Simulation summary

compound	symmetry	case	lab value	theory	shear modulus (Hill average) [GPa]	Young's modulus (Hill average) [GPa]	elastic constant C11 [GPa]	elastic constant C12 [GPa]	elastic constant C44 [GPa]	Poisson's ratio (Hill average)
NbC	Fm-3m	on the lattice of HfC	unstrained NbC (Fm-3m): shear modulus 198 GPa (room-temperature experiment of Brown et al. 1966), Young's modulus 580 GPa; unstrained NbC (fcc, Fm-3m): Poisson's ratio 0.21; unstrained NbC (rock salt, Fm-3m): C11 620 GPa (single crystal), C12 200 GPa (single crystal), C44 150 GPa (single crystal)	SevenNet-0 (machine-learned potential)	110.2	278.3	372.5	106.2	97.16	0.262